First-principles data

Formula & Space group & System & Method & Remark & Result & expt. \\
\hline
Pb1 Si3 & #160 & with the lattice vectors of SnSi$_3$ & r2SCAN & - & calculated E$_{gap}$ 0.00 eV & - \\
ordered NiSi$_{0.25}$Ge$_{0.75}$ & #6 & - & PBEsol & - & unit-cell parameter a 5.282 Å; b lattice parameter 3.409 Å; lattice parameter c 5.694 Å; density ρ 7.787 g/cm³; mean NN distance 2.310 Å; interaxial angle β in the conventional cell 90.03 ° & - \\
Au1 Ga1 Li1 Pt1 & #216 & - & PET-OMAD-S (machine-learned potential) & - & lowest zone-centre optic mode frequency (negative when imaginary) 122.9 1/cm & - \\
N8 Pb1 Si5 & #166 & +4.5% isotropic strain within the (0001) plane & PBEsol & - & volume 10.1 Å3/atom & - \\
Cu2 Li7 N3 & #166 & - & MACE-MPA-0+D3(BJ) (machine-learned potential) & - & B$_0$ 81 GPa & - \\
Pt & - & - & LDA & - & DOS near E$_F$ (about ±0.2 eV) 1.746 states/eV per atom; ⟨v$_F$⟩ 4.454 10⁵ m/s; polycrystalline shear modulus in the Voigt-Reuss-Hill approximation 78.04 GPa; E$_{VRH}$ 216.4 GPa; C11 390.9 GPa; C12 282.0 GPa & shear modulus = 60.8 GPa (fcc (A1)), Young's modulus = 168 GPa (fcc), C11 = 358 GPa (fcc), C12 = 250.7 GPa (fcc, 298 K) \\
rock-salt GeSe & Fm-3m & +3% biaxial strain in the (001) plane & MS2 & - & volume 22.9 Å3/atom & unstrained GeSe (Pnma): volume = 22.57 Å³/atom (diffraction) \\
Al2 O6 Sr1 Ti1 & #121 & - & PBEsol & - & CBM effective mass 1.32 m_0 & - \\
ordered Al$_{0.5}$In$_{0.5}$N & #129 & - & PBE & - & B$_0$ 178 GPa & - \\
CuO & - & sheet & WC & - & DOS near E$_F$ (about ±0.2 eV) 0.428 states/eV per atom & - \\
Bi1 Ca1 Mg2 P1 & #156 & +3.6% isotropic strain within the (11-20) plane & LAK & - & calculated lowest direct bandgap 0.602 eV & - \\
ordered In$_{0.5}$Al$_{1.5}$O$_3$ & #146 & - & PBEsol & without LO-TO splitting & ω$_{max}$(Γ) 702 1/cm & - \\